monoclinic ordered CsBr0.5Cl2.5 (P2_1/m, #11) | r2SCAN+rVV10 | volume per atom: 33.4 Å3/atom
monoclinic AgAuBr2Cl2 (C2/c, #15) | vdW-DF-cx | volume per atom: 25.6 Å3/atom
K2NiF4-type Sr2SnO4 (I4/mmm, #139) | HSE06 | volume per atom: 14.8 Å3/atom
CuNbCl6 (R3) | r2SCAN+D4 | volume per atom: 24.6 Å3/atom
hexagonal RhSeCl (P6_3mc, #186) | r2SCAN | volume per atom: 22.1 Å3/atom
NaCl-type YbSe | r2SCAN+rVV10 | volume per atom: 24.2 Å3/atom [experiment: volume 22.67 Å³/atom (diffraction)]
tetragonal AgGaSiSe4 (I-4, #82) | r2SCAN | volume per atom: 25.0 Å3/atom
LuY4In3 (Cmcm) | r2SCAN | volume per atom: 29.0 Å3/atom
rhombohedral Ti2CSb2 (R-3m, #166) | r2SCAN+rVV10 | volume per atom: 18.4 Å3/atom
tetragonal KCuCl2 (I-42m, #121) | r2SCAN | volume per atom: 26.2 Å3/atom
rhombohedral LuCu3(BO3)2 (R-3, #148) | r2SCAN | volume per atom: 11.0 Å3/atom
monoclinic TlZnMoO4(OH) (P2_1/c, #14) | r2SCAN+rVV10 | volume per atom: 15.4 Å3/atom
KBr3 (Pnma) | r2SCAN | volume per atom: 33.3 Å3/atom
Na2CaZrF8 (I-4) | r2SCAN | volume per atom: 13.0 Å3/atom
Zr3GaH (Pm-3m) | PBE | volume per atom: 16.9 Å3/atom
Ra2PdZrO6 (P-3m1) | r2SCAN | volume per atom: 16.6 Å3/atom